Within PET-OMat-S (machine-learned potential), Rh₂Sr₂GeSi (P4mm) ((001) plane strained biaxially by -2%) is found to have an atomic volume of 24 Å3/atom.
Within PET-OMAD-S+D3(BJ) (machine-learned potential), akimotoite (magnesium metasilicate) ((112̄0) plane strained biaxially by +3%) is found to have an atomic volume of 9 Å3/atom. When unstrained MgSiO3 (R-3) is measured, the volume is 8.75 Å³/atom (diffraction).